Computed values

Compound & Space group & Case & Theory & Calculated energy gap [eV] & experiment \\
\hline
ZnCd$_4$S$_2$Se$_3$ & R3m & under biaxial strain of +1% in the (0001) plane & HSE06 & 1.55 & - \\
indium gallium aluminum phosphide (In$_2$GaAlP$_4$) & R3m & - & AK13 & 1.82 & Al0.25Ga0.25In0.5P (alloy, F-43m): band gap = 2.25 eV (disordered alloy, at direct-indirect crossover composition) \\
intermetallic CoNiAg$_4$ & P4/mmm & - & HSE06 & 0.00 & - \\
NaMnSb & P4/nmm & - & r2SCAN & 1.15 & - \\
hafnium platinum selenide (HfPt$_2$Se$_6$) & R$\bar{3}$ & - & DD-RSH-CAM & 1.33 & - \\
intermetallic TiMo$_2$Al$_9$ & Fmmm & - & HSE06 & 0.00 & - \\
strontium molybdenum oxide (SrMoO$_4$) & I4$_1$/amd & constrained to the BaMoO$_4$ lattice & HSEsol & 5.38 & - \\
SeS$_2$ & C2 & - & HSE06+D3(BJ) & 2.38 & - \\
lithium barium tin oxide (Li$_2$BaSnO$_4$) & I$\bar{4}$2m & - & HSE06 & 4.35 & - \\
lutetium aluminum indium oxide (Lu$_2$AlInO$_6$) & P2$_1$/c & - & r2SCAN0+SOC & 6.85 & - \\
BaSrPH & P6$_3$mc & - & r2SCAN & 2.08 & - \\
B$_7$NP$_6$ & I$\bar{4}$m2 & - & GW (G0W0@PBEsol) & 1.12 & - \\
Ba2CuAgCd2S5 & Cm & +2.25% biaxial strain in the (001) plane & r2SCAN+D3(BJ)-ATM & 1.25 & - \\
Cu$_2$Ga$_2$STe$_3$ & C2 & under biaxial strain of +2% in the (001) plane & LDA & 0.15 & - \\
33R-SiC & - & - & HSE06 & 2.89 & band gap = 3.0 eV (33R, 4.2 K) \\
silver copper sulfide (AgCuS) & P6$_3$/mmc & - & LDA & 0.00 & AgCuS (room-temperature orthorhombic (beta), Cmc21): band gap = 1.25 eV (powder, 300 K, diffuse reflectance) \\